First-principles data

| Crystal | Symmetry | System | lab value | Theory | Remark | Result |
|---|---|---|---|---|---|---|
| cubic B4P3N | P-43m, #215 | - | - | LDA | - | energy of formation -0.42 eV per atom |
| tetragonal Pd8In2Se | P4/mmm, #123 | +2.25% shear deformation between [100] and [001] | - | LDA | - | calculated band gap 0.00 eV |
| hexagonal-diamond germanium | P63/mmc, #194 | - | Ge (Fd-3m): shear modulus 53.82 GPa (298 K, quasi-isotropic), Young's modulus 128 GPa | MACE-MPA-0 (machine-learned potential) | - | shear modulus (Hill average) 47.00 GPa; Young's modulus (Hill average) 117.1 GPa; elastic constant C11 140.9 GPa; elastic constant C12 49.75 GPa; elastic constant C13 35.70 GPa; elastic constant C33 167.8 GPa |
| monoclinic Tl2Ga2S3Se | Pm, #6 | - | - | PET-MAD-S 1.6 (machine-learned potential) | - | energy of formation -0.45 eV per atom |
| trigonal Ti3V3Al2C4 | P3m1, #156 | lattice fixed to that of Ti3Ta3Al2C4 | - | r²SCAN | - | mean distance to the nearest neighbour 2.240 Å; mean distance from the V site to its first shell of neighbours 2.111 Å |
| monoclinic PtNiRu2 | C2/m, #12 | - | - | GGA-PBE | doubtful: it includes the strain energy of another functional's geometry | energy of formation 0.11 eV per atom |
| CoNiSi4 | P4/mmm | at 6 GPa | - | GGA-PBE | - | volume 12.6 Å³ per atom |
| monoclinic As2Sb2S3Te3 | Cm, #8 | - | - | PBE+D3(BJ) | doubtful: the gap is so narrow that the bands may be crossed or inverted | calculated smallest direct gap 0.160 eV |
| cubic perovskite lead zirconate | - | - | - | GGA-PBEsol | - | calculated band gap 2.24 eV |
| rhombohedral AgCu2Al2 | R3m, #160 | - | - | PET-OMat-S (machine-learned potential) | - | energy of formation -0.06 eV per atom |
| orthorhombic ordered Cd0.5Zn0.5F2 | Cmmm, #65 | external pressure of 3 GPa | - | GGA-PBEsol | - | volume 13.0 Å³ per atom |
| AlB2-type yttrium diboride | P6/mmm, #191 | - | - | GGA-PBEsol | - | bulk modulus 173 GPa |
| cubic PbSnHfTiO6 | F-43m, #216 | - | - | GGA-PBE | - | volume 13.2 Å³ per atom |
| Mg2N2O7 | C2/m | - | - | GGA-PBEsol | - | lowest optical phonon at the zone centre (negative if imaginary) -687.2 cm⁻¹ |
| hexagonal BN (boron nitride) | P-6m2, #187 | (0001) in-plane biaxial strain of -1% | - | rev-vdW-DF2 | - | mean electron mass 0.81 electron masses |
| NbWO4 | Cmmm | +1.5% uniaxial strain along [100], other dimensions held | - | GGA-PBEsol | - | mean distance to the nearest neighbour 2.003 Å; shortest distance from W to its first shell of neighbours 1.980 Å; longest distance from W to its first shell of neighbours 2.036 Å |
| Ni3Al | Fm-3m | at 6 GPa | - | GGA-PBEsol | - | volume 10.6 Å³ per atom |
| rhombohedral LiAlO2 (lithium aluminate) | R-3m, #166 | - | - | r²SCAN | doubtful | hole mass (harmonic mean over directions) 1.292 m_e |
| A15 trivanadium silicide | Pm-3n, #223 | - | - | r²SCAN | - | density of states within about 0.2 eV of the Fermi level 1.426 states/eV per atom |
| cubic ZnMn2Te4 | Fd-3m, #227 | (110) in-plane biaxial strain of +1.6%, no out-of-plane cell relaxation | - | GGA-PBE | - | calculated band gap 0.00 eV |
| tetragonal ScY2AlN4 | P4mm, #99 | - | - | GGA-PBE | - | volume 12.8 Å³ per atom |
| monoclinic CoPt3GeSi3 | Pm, #6 | (010) in-plane biaxial strain of +2% | - | vdW-DF-cx | - | calculated band gap 0.00 eV |
| wurtzite GaP | P63mc | +2.4% uniaxial strain along [11-20] | GaP (P63mc): band gap 2.19 eV (nanostructure, film, 10 K, photoluminescence excitation) | GW (G₀W₀@PBEsol) | - | calculated smallest direct gap 1.724 eV |
| tetragonal ordered Si0.5Ge0.25Sn0.25 | P-4m2, #115 | (001) in-plane biaxial strain of -1.2% | - | PET-OMat-S (machine-learned potential) | - | volume 24.5 Å³ per atom |
| rhombohedral NaGeI3 | R3m, #160 | - | - | r²SCAN | - | volume 45.5 Å³ per atom |
| orthorhombic calcium titanate | - | -1% strain applied along the [001] axis | unstrained CaTiO3 (Pnma): volume 11.18 Å³/atom (diffraction) | GGA-PBEsol | - | volume 10.9 Å³ per atom |
| Pd2Ni2GeSi3 | Pm | - | - | GGA-PBE | - | energy of formation -0.43 eV per atom |
| cubic Tl3CeF6 | Fm-3m, #225 | external pressure of 0.5 GPa | - | GGA-PBEsol | - | calculated band gap 0.00 eV |
| trigonal Te | P3121 | +0.75% biaxial strain in the (10-10) plane | - | PET-OMAD-S (machine-learned potential) | - | energy relative to the unstrained cell 0.952 meV/atom; mean in-plane stress, positive in tension 0.557 GPa |
| trigonal CdB2I8 | P-3m1, #164 | - | - | PBE+D3(BJ) | - | energy of formation -0.28 eV per atom |
| rhombohedral BiRuO3 | R3c, #161 | (0001) in-plane biaxial strain of +3% | - | GGA-PBE | - | density of states within about 0.2 eV of the Fermi level 0.699 states/eV per atom; energy relative to the unstrained cell 21.61 meV/atom; mean in-plane stress, positive in tension 9.396 GPa |
| gray tin (tin) | - | (111) in-plane biaxial strain of -1% | unstrained Sn (α (gray tin, diamond cubic), Fd-3m): density 5.77 g/cm³; unstrained Sn (α (grey, cubic), Fd-3m): a = 6.49 Å | LDA | - | lattice constant a 6.450 Å; density 5.879 g/cm³; mean distance to the nearest neighbour 2.790 Å; shortest distance from Sn to its first shell of neighbours 2.790 Å; longest distance from Sn to its first shell of neighbours 2.801 Å; strain normal to the (111) plane 0.739 % |